Calculated properties

formula  space group  theory  remark  result  measured
CrLaO6Sb  #9  r²SCAN+U  -  net magnetic moment μ 0.0 Bohr magnetons per atom  -
NaLaNiH6  P3m1  r2SCAN  -  computed minimum direct band gap 0.80 eV  -
La6N3S4Br  Pnma  r2SCAN  -  S 3p orbital occupancy per atom 4.7; occupied S 3p band centre relative to the VBM -2.05 eV; Br 4p orbital occupancy per atom 5.3; occupied Br 4p band centre relative to the VBM -3.37 eV  -
Ga3ScTi5  #193  r2SCAN  -  largest on-site spin moment (sphere-integrated) 0.84 μB; average spin splitting within 1 eV below the valence band maximum 0.019 eV; avg. spin splitting (CBM to CBM + 1 eV) 0.022 eV; largest transport spin polarization 0.0 %  -
Cu2Ni15Sr2  #166  r2SCAN  -  Sr 4d projected DOS at the Fermi level (states/eV per Sr atom) 0.18; Ni 3d projected DOS at the Fermi level (states/eV per Ni atom) 1.06; Cu 3d projected DOS at the Fermi level (states/eV per Cu atom) 0.18  -
Ca2SbSe  #12  r²SCAN+rVV10  -  volume 28 A^3/atom  -
AuGa5Ti6  #71  r2SCAN  -  D(EF) 0.45 per eV per atom  -
Ag2Ge2LaSr  #164  r2SCAN  -  modulus of the germanium nuclear quadrupole coupling e²Qq/h 21.1 MHz; highest zero-field quadrupole resonance frequency of the Ge nuclei 3.52 MHz  -
CuC5O2N2H3Br  #26  r²SCAN+rVV10  -  ratio of absorption cross-section to particle volume for a small sphere suspended in water at wavelengths of 400 to 700 nm 4.3 μm²/μm³; ratio of absorption cross-section to particle volume for a small sphere suspended in water at wavelengths of 700 to 1350 nm 1.1 μm²/μm³  -
Ag2ZnO2  P43212  r2SCAN  -  energy separation between the two highest valence bands 0.18 eV  -
LaAuO3  P21/m  r2SCAN  -  O 2p orbital occupancy per atom 4.8; occupied O 2p band centre relative to the VBM -2.59 eV  -
C5ClN5S3  #14  r²SCAN+rVV10  -  Bader partial charge averaged over C sites 0.79 e; Bader partial charge averaged over N sites -1.04 e; Bader partial charge averaged over S sites 0.47 e; Bader partial charge averaged over Cl sites -0.16 e  -
AmF6Zr  #67  r2SCAN  -  Am-site μ_spin magnitude (incl. SOC) 6.13 μB; total spin magnetization with SOC 6.87 μB per formula unit  -
CoNiY  #74  r2SCAN  -  formation energy from the elements -0.2 eV atom⁻¹  -
H4MgNdNi4  #31  r2SCAN  -  first-neighbor distance r(Ni–H) 1.62 Å; first-neighbor distance r(Mg–H) 2.16 Å; first-neighbor distance r(Nd–H) 2.37 Å  -
B4CeCo4  #137  r2SCAN  -  CIE L* 79; a* 0.00; color parameter b* 2; chroma (C*ab) 2  -
C13H18N2O  #4  r²SCAN+rVV10  -  shear modulus μ 4.9 GPa; Young's modulus of elasticity 12.7 GPa; Poisson's ratio 0.31; volumetric mass density 1.25 g/cm3; bulk modulus 10.9 GPa; universal anisotropy factor AU 2.1  -
Zr4CoC2  Cmcm  r2SCAN  -  incompressibility 160 GPa  -
Mg4ScYZn2  #115  r2SCAN  -  dip position in the reflection spectrum 520 nm; reflectivity at the bottom of the spectral dip 51 %  -
CoNiP2Y  #119  r2SCAN  -  resistivity–mean free path product along the worst axis 33.8 ×10⁻¹⁶ Ω m²  -
Ag3Au3Zn2  Cmcm  r2SCAN  -  R(450 nm) 78 %; R(550 nm) 84 %; R(633 nm) 85 %; R(650 nm) 86 %  -
C6H4LiNO3  #15  r²SCAN+rVV10  -  volume 10 A^3/atom  volume 10.43 Å³/atom (130 K, diffraction)
Ni4Sn4Sr3  #71  r2SCAN  -  unscreened intraband plasma energy 3.45 eV; minimum unscreened plasma energy over polarizations 2.18 eV; lowest plasmon energy 12.10 eV; plasmonic quality factor −ε1/ε2 at 633 nm 0.21; solar absorptance αs (opaque) 44 %; fraction of daylight transmitted by a 10-nm-thick film 40 %  -
ClHNPr  #186  r2SCAN  4f levels left out  E_above_hull 0.0 meV/atom; volumetric mass density 4.39 g/cm3  -
Ir4La6Pd  #121  r2SCAN  -  ratio of absorption cross-section to particle volume for a small sphere suspended in water at wavelengths of 400 to 700 nm 12 μm²/μm³; ratio of absorption cross-section to particle volume for a small sphere suspended in water at wavelengths of 700 to 1350 nm 6.0 μm²/μm³  -
C26H28CoN2O10  #2  r²SCAN+rVV10  -  average QTAIM atomic volume of N 12.3 Å^3; average QTAIM atomic volume of H 4.8 Å^3; average QTAIM atomic volume of Co 9.2 Å^3; average QTAIM atomic volume of C 9.3 Å^3; average QTAIM atomic volume of O 16.1 Å^3  -
BaBiIO6  #149  r2SCAN  -  first-neighbor distance r(I–O) 1.89 Å; first-neighbor distance r(Bi–O) 2.36 Å; first-neighbor distance r(Ba–O) 2.73 Å  -
Sc2MgZrN  P4/mmm  r2SCAN  -  R(450 nm) 45 %; R(550 nm) 46 %; R(633 nm) 47 %; R(650 nm) 48 %  -
C8H14NO7V  #2  r²SCAN+rVV10  -  E_above_hull 175 meV/atom; atomization energy per atom 4.67 eV atom⁻¹; volumetric mass density 1.72 g/cm3  -
Ag3Mg4Pd2  #164  r2SCAN  -  EFG tensor eigenvalue Vzz for Pd -3.25 ×10²¹ V/m²; quadrupole asymmetry parameter for palladium 0.00; modulus of the palladium nuclear quadrupole coupling e²Qq/h 51.9 MHz; highest zero-field quadrupole resonance frequency of the Pd nuclei 15.6 MHz  -
NiPaS5Sn2  #36  r²SCAN+rVV10  -  formation energy from the elements -0.9 eV atom⁻¹  -
B2CoIrSr  #119  r2SCAN  -  absorptive part of the interband relative permittivity at 3 eV 7.5; absorptive part of the interband relative permittivity at 5 eV 5.8  -